Computed values

With r2SCAN, we obtain for MgIn2GeO6 in R3 a cell volume per atom of 11.0 Å^3/atom.
Calculations on RbVF4 in C2/c with r2SCAN+U yield a cell volume per atom of 15.3 Å^3/atom.
Calculations on Hf2Ni2Zn3 in C2/m with r2SCAN yield a cell volume per atom of 14.9 Å^3/atom.
With r2SCAN+U, we obtain for FrFe(CO3)2 in R-3 a cell volume per atom of 14.5 Å^3/atom.
With r2SCAN, we obtain for CsV3O8 in P21/m a cell volume per atom of 14.7 Å^3/atom.
Calculations on PdAu2Ge4 in P2/m with r2SCAN yield a cell volume per atom of 19.8 Å^3/atom.
Calculations on Sc2ZrZnN in P4/mmm with r2SCAN yield a cell volume per atom of 17.0 Å^3/atom.
Calculations on V6AlSn in Pm-3 with r2SCAN yield a cell volume per atom of 15.1 Å^3/atom.
Calculations on Sc12PdIn3 in P4/mmm with r2SCAN yield a cell volume per atom of 22.5 Å^3/atom.
Calculations on KEuMnO3 in Cmcm with r2SCAN+U yield a cell volume per atom of 17.7 Å^3/atom.
With r2SCAN, we obtain for Nb3Ru5 in Cmmm a cell volume per atom of 15.2 Å^3/atom.
Calculations on HfZr5Al2 in Pbam with r2SCAN yield a cell volume per atom of 20.8 Å^3/atom.
With r2SCAN, we obtain for Y3Ru2Ir in P4/mmm a cell volume per atom of 19.6 Å^3/atom.
With r2SCAN+rVV10, we obtain for Rb6CdBr8 in Fm-3m a cell volume per atom of 41.1 Å^3/atom.
With r2SCAN+rVV10, we obtain for C6H16Br4CuN2 in P-1 a cell volume per atom of 11.4 Å^3/atom. Experimentally, it has a volume of 11.95 Å³/atom (293 K, diffraction).
With r2SCAN, we obtain for ScRhPtCu in Pmmm a cell volume per atom of 14.7 Å^3/atom.
With r2SCAN+rVV10, we obtain for NiSbSe4 in P2/m a cell volume per atom of 22.9 Å^3/atom.
With r2SCAN, we obtain for La6C2O2N in C2/m a cell volume per atom of 20.7 Å^3/atom.
With r2SCAN, we obtain for MnAg2Au5 in I4/mmm a cell volume per atom of 17.2 Å^3/atom.
With r2SCAN+U, we obtain for Rb4CuSi2O7 in P-1 a cell volume per atom of 18.5 Å^3/atom.
With r2SCAN, we obtain for ScZn in Pnma a cell volume per atom of 18.4 Å^3/atom. In experiments on ScZn (Pm-3m), the volume is 18.80 Å³/atom (diffraction).
With r2SCAN, we obtain for Sc6Au5Sn in Immm a cell volume per atom of 19.9 Å^3/atom.
Calculations on Sr12Ag6Al in Im-3 with r2SCAN yield a cell volume per atom of 37.1 Å^3/atom.
With r2SCAN, we obtain for CaGdCuSeS2 in Cmcm a cell volume per atom of 22.3 Å^3/atom.
With r2SCAN+rVV10, we obtain for BiIn3Te6 in P2_1/m a cell volume per atom of 32.9 Å^3/atom.
Calculations on LaRh3GaB in Cmcm with r2SCAN yield a cell volume per atom of 17.1 Å^3/atom.
With r2SCAN, we obtain for LiSrSi2 in Pnma a cell volume per atom of 22.3 Å^3/atom.
Calculations on Ra2NdCu2NbO8 in P4/mmm with r2SCAN yield a cell volume per atom of 13.9 Å^3/atom.
With r2SCAN, we obtain for Sr3Sc2Si3O12 in Ia-3d a cell volume per atom of 12.3 Å^3/atom.
With r2SCAN, we obtain for alpha-Ti2Be17 a cell volume per atom of 8.8 Å^3/atom.
Calculations on MoOI2 in C2/m with r2SCAN+U+rVV10 yield a cell volume per atom of 27.0 Å^3/atom.
Calculations on UZrN2 in R-3m with r2SCAN yield a cell volume per atom of 13.3 Å^3/atom.